Calculated properties

Compound	Symmetry	System	Theory	Remark	Mean atomic volume [A^3/atom]	measured
C4H4N8O2	P21/c, #14	under an applied pressure of 3 GPa	PET-OMAD-S+D3(BJ) (machine-learned potential)	-	8.5	C4H4N8O2 (P21/c) at ambient pressure: volume 10.03 Å³/atom (153 K, diffraction)
Sc2MnPt9	I4/mmm, #139	ordered, space group I4/mmm, 67% unlike pairs	r²SCAN	not the ground state	15.5	-
NbWCN	Pm, #6	-	PET-MAD-S 1.6 (machine-learned potential)	-	12.9	-
CaPdSb	P63/mmc, #194	-	r²SCAN	-	24.5	-
In3NP2	P3m1, #156	-	PBEsol	-	21.9	-
C10H2CuF12O4	P-1	at 3 GPa	r2SCAN+D3(BJ)-ATM	-	9.9	C10H2CuF12O4 (P-1) at ambient pressure: volume 12.02 Å³/atom (100 K, diffraction)
AgCuAl3	Imm2	-	r²SCAN	-	15.1	-
Ba2AsTaO6	Fm-3m, #225	-	LDA	-	13.7	-